Simulation summary

Task: estimate the SevenNet-l3i5 (machine-learned potential) result for In5PAs4 in R3m.
Answer: formation energy per atom -0.23 eV per atom

Task: estimate the GGA-PBEsol result for a (001) slab of Ge2 O6 Ti1 in C2, No. 5 (5.9 Å thin film).
Answer: computed minimum direct energy gap 2.837 eV

Q: What does GGA-PBEsol give for a (010) slab of Si2 Ti1 V1 in Cmmm, No. 65 (8.4 Å thin film)?
A: The average distance from each atom to its closest neighbor is 2.511 angstrom, the separation of the film's two opposite outermost atomic planes is 6.472 angstrom and the minimum nearest-neighbour distance is 2.487 angstrom.

Q: What does PET-OMAD-S+D3(BJ) (machine-learned potential) give for Al2 As1 P1 in R3m, No. 160?
A: The mean atomic volume is 21.1 Å3/atom.

Q: What does GGA-PBE give for a neutral Al antisite on the Ge site in Al1 C2 Ge1 Ti4 in P-6m2, No. 187 ((0001) biaxial strain ε = -1.2% (indexed on the ordered crystal's axes), 32 atoms per cell)?
A: The density of states N(E) averaged over approximately EF ± 0.4 eV is 0.390 states/eV per atom.

Q: What does HSE06@PBE give for a (110) slab of zinc blende CdTe in F-43m, No. 216 (9.2 Å thin film)?
A: The electron affinity is 3.50 eV.
In experiments on CdTe (F-43m), the electron affinity is 4.5 eV (300 K).

Q: What does WC give for a neutral H interstitial in bixbyite Y2O3 (supercell size: 40 atoms, chemical potential limit: Y-rich) (remark: doubtful: it includes the strain energy of another functional's geometry)?
A: The defect formation energy is 2.06 eV.

Task: estimate the HSE06+D3(BJ) result for a (010) film of CaSb2 (about 9 Å thick, with Ba for the outermost Ca).
Answer: electron work function 2.95 eV

Task: estimate the WC result for a (11-20) slab of Mg1 O2 Zn1 in P3m1, No. 156 (8.2 Å thin film).
Answer: computed minimum direct energy gap 2.144 eV
Experimentally, Mg1 O2 Zn1 (alloy, P63mc) has a band gap of 4.5 eV (film).

Q: What does PET-OMat-S (machine-learned potential) give for Bi5 P3 Pt4 in R3, No. 146?
A: The modulus of rigidity (Hill average) is 36.52 GPa, the polycrystalline Young's modulus (Hill) is 98.01 GPa, the maximum zone-centre phonon frequency ω_max of the modelled cell is 288.3 1/cm, the PtP2–PtBi2 mixing energy (Pa-3 endmembers as reference) is 130.4 meV per atom, the Poisson's ratio (Hill) is 0.342 and the speed of sound (longitudinal, polycrystalline) is 3.567 km/s.

Task: estimate the PET-OMAD-S (machine-learned potential) result for Hf1 N2 Zr1 in C2/m, No. 12 (remark: without LO-TO splitting).
Answer: highest optical phonon frequency at Γ 549 1/cm

Task: estimate the GGA-PBEsol result for a neutral F interstitial in Cd1 Te3 Zn2 in P3m1, No. 156 (relative to the pure elements, supercell of 24 atoms).
Answer: defect formation energy -1.89 eV